Computed values

| Formula | Symmetry | Case | lab value | Method | Remark | Result |
|---|---|---|---|---|---|---|
| BaSrTi2O6 | Amm2, orthorhombic | - | - | DFT-PBE | doubtful | hole eff. mass (directional harmonic avg.) 1.226 m₀ |
| α-Si3N4 | - | [11-20]–[0001] shear strain: +1.5% | - | DFT-PBE | - | strain energy 0.936 meV/atom; τ_shear 1.871 GPa |
| Nb2SeTe3 | P3m1 | - | - | PBE+D3(BJ) | - | formation energy -0.52 eV/atom |
| corundum-type Mg4Ta2O9 | - | -2.4% (11-20) biaxial strain | - | HSE06@PBE | - | calculated minimum direct band gap 5.964 eV |
| monoclinic ZrO2 | - | +1.5% (001) biaxial strain | ZrO2 (P21/c): a = 5.148, b = 5.203, c = 5.316 Å (on the paper's own axes); unstrained ZrO2 (α, P21/c): density = 5.68 g/cm³ | DFT-PBE | - | a-axis length 5.254 Å; b-axis length 5.306 Å; lattice constant c 5.305 Å; crystal density 5.626 g cm⁻³; avg. NN distance r_NN 2.112 Å; smallest first-neighbour distance of oxygen 2.079 Å |
| TiGe3O8 | C2/m, monoclinic | - | - | PBE0 | - | calculated energy band gap 4.21 eV |
| AuSb3 | P4/mmm, tetragonal | in the AuBi3 lattice | - | DFT-PBE | doubtful | electronic density of states near the Fermi level (within about 0.2 eV) 0.523 states/eV per atom; average Fermi velocity 9.640 10⁵ m/s |
| WC-type NbN | - | pressurized to 3 GPa | NbN (Fm-3m): plasma energy = 8.89 eV (film, Drude-Lorentz fit to a published dielectric function) | AM05 | - | electronic density of states near the Fermi level (within about 0.2 eV) 0.119 states/eV per atom; direction-averaged ω_p 1.689 eV; product of resistivity and electron mean free path, averaged over directions 56.22 10⁻¹⁶ Ω m²; (ρλ)_ab 50.89 10⁻¹⁶ Ω m²; c-axis resistivity scaling figure of merit (ρ_0λ) 71.11 10⁻¹⁶ Ω m² |